DFT results

Ir(Ti) in hexagonal ZnTiO3 (12.5% Ir) was studied in N12, where its net magnetic moment of the simulation cell (spin only) equals 0.999 μ_B and its maximum spin magnetic moment on a single atom equals 0.575 μ_B.
Within PBEsol, a two-dimensional crystal of Hf2TiSe6 is found to have a density of electronic states g(E) within roughly 0.4 eV on either side of the Fermi level of 0.276 states/eV per atom.
In the lab, Er2O2Se (P-3m1) shows a volume of 16.79 Å³/atom (diffraction). Er2O2Se (P-3m1) was studied in PBEsol, where its volume per atom equals 16.5 Å³ per atom.
Within r2SCAN, Zr(Ca) (site 1 of 3) in SrCa3Mg4 (P4/mmm) (8.33% Zr) is found to have a lattice parameter a of 5.644 Å, a unit-cell edge length c of 8.030 Å, a doped-site bond distance d_avg, averaged over the 8 nearest neighbours of 3.186 Å and a relative change in volume per atom of -2.306 %.
Within HSE06, Cd(B) (site 2 of 5) in MgB7 (C2/m) (1 in 56) is found to have a ΔE_sub of 7.05 eV.
Within PBEsol, the (100) Ti2Al3 surface (I4/mmm) (5.6 Å film) is found to have a density of electronic states g(E) within roughly 0.2 eV on either side of the Fermi level of 0.898 states/eV per atom.
V(Ag)[0] (5-fold site) in Ca2Ag3AlSn4 (P-4m2) (30-atom cell, from the pure elements) was studied in PBEsol, where its energy of formation equals 0.33 eV.
Within r2SCAN, the (10-10) VAl5 surface (P6322) (4.2 Å film) is found to have a calculated E_g of 0.00 eV.
the (11-20) Mg3Pd surface (P63/mmc) (4.6 Å film) was studied in PBEsol, where its specific surface energy equals 0.84 J m⁻².
TaRu2Pt (P4/mmm) was studied in N12, where its density of electronic states g(E) within roughly 0.4 eV on either side of the Fermi level equals 0.804 states/eV per atom.
A sheet of PdF4 was studied in LDA, where its vacuum work function equals 9.46 eV.
Cu4Cd2Ge2SeSTe6 (Cm) was studied in r2SCAN, where its mixing energy relative to Cu2CdGeSeTe3 and Cu2CdGeSTe3 in the Cm structure equals 0.886 meV/atom.
Within HSE06, a neutral Sc vacancy in ScZn2 (P63/mmc) (36-atom cell, Zn-rich) (remark: doubtful: it includes the strain energy of another functional's geometry) is found to have an energy of formation of 0.60 eV.
Within OFR2, ZrTaRu (I4mm) is found to have a density of electronic states g(E) within roughly 0.2 eV on either side of the Fermi level of 0.397 states/eV per atom and a mean Fermi speed of 5.633 10⁵ m/s.
Within PBEsol, LiAgSO4 (I-4) (remark: without LO-TO splitting) is found to have a highest phonon wavenumber at q = 0 (without LO–TO splitting) of 1042 cm-1.
Within PBEsol, a neutral Co vacancy (site 1 of 2) in TiNbCo6 (P-6m2) (24-atom cell) is found to have a spin polarization around the Fermi energy of -3.49 %, a net magnetic moment of the simulation cell (spin only) of 1.183 μ_B and a maximum spin magnetic moment on a single atom of 0.179 μ_B.
Within HSE06, a two-dimensional crystal of GeO (Pca21) (2 layers) is found to have an IP of 5.85 eV.
Within r2SCAN, CsC (Pnma) is found to have an E_f of 0.12 eV/atom.
MgZrPd (P31m) was studied in r2SCAN+SOC, where its density of electronic states g(E) within roughly 0.4 eV on either side of the Fermi level equals 0.792 states/eV per atom.
Within vdW-DF-cx, the (010) NbWPd2Si2 surface (P21/m) (5.5 Å film) is found to have a density of electronic states g(E) within roughly 0.2 eV on either side of the Fermi level of 0.770 states/eV per atom.
The (100) surface of PtPd6Au2 (C2/m) (4.2 Å film) was studied in HSE06, where its vacuum work function equals 5.03 eV.
Within PET-OMat-S (machine-learned potential), a neutral Ba vacancy (next to 4 Br and 2 Ge) in Ba4GeBr4 (C2/m) (27-atom cell, from the pure elements) is found to have an energy of formation of 2.52 eV.
Within MACE-MPA-0 (machine-learned potential), LaSbO4 (I41/a) is found to have an arithmetic mean of the Voigt and Reuss shear moduli of 25.93 GPa, a Hill Young's modulus E_H of 72.40 GPa, an elastic tensor component C11 of 185.5 GPa, an elastic tensor component C12 of 113.2 GPa, an elastic tensor component C13 of 75.94 GPa and an elastic tensor component C33 of 157.7 GPa.
V(Hg)[0] (site 3 of 3) in Hg3Zn2SeTe4 (Imm2) (30-atom cell, from the pure elements) was studied in PBEsol, where its energy of formation equals 1.52 eV.
The (11-20) surface of Al2AsSb (P3m1) (8.3 Å film) was studied in HSE06, where its IP equals 5.53 eV.
Within mBEEF, N(O) (site 1 of 3) in USeO5 (P21/m) (1 in 20) is found to have a net magnetic moment of the simulation cell (spin only) of 1.002 μ_B and a maximum spin magnetic moment on a single atom of 0.619 μ_B.
Within PET-OMAD-S (machine-learned potential), Hf6Ti6AlIn3 (Fmm2) is found to have an incompressibility of 107 GPa.
V(Na)[0] in NaBa3IrO6 (R-3c) (44-atom cell) was studied in r2SCAN, where its average displacement of first-nearest-neighbor atoms away from the defect site equals 0.072 Å and its maximum change in position of a host atom equals 0.090 Å.
the (110) MgAgP surface (F-43m) (10.7 Å film) was studied in HSE12s, where its calculated E_g equals 0.69 eV.
Within r2SCAN, v(Fe)[0] (site 1 of 2) in Ta4CrFe3 (P4/mmm) (32-atom cell) is found to have an average displacement of first-nearest-neighbor atoms away from the defect site of -0.035 Å and a maximum change in position of a host atom of 0.038 Å.
Within PET-MAD-S 1.6 (machine-learned potential), Ca2TeCl2 (P-3m1) is found to have an elastic tensor component C11 of 63.80 GPa, an elastic tensor component C12 of 27.13 GPa, an elastic tensor component C13 of 32.80 GPa, an elastic tensor component C33 of 23.32 GPa and an elastic tensor component C44 of 29.61 GPa.
Within LDA, AlB2-type VB2 (P6/mmm) is found to have a density of electronic states g(E) within roughly 0.4 eV on either side of the Fermi level of 0.404 states/eV per atom.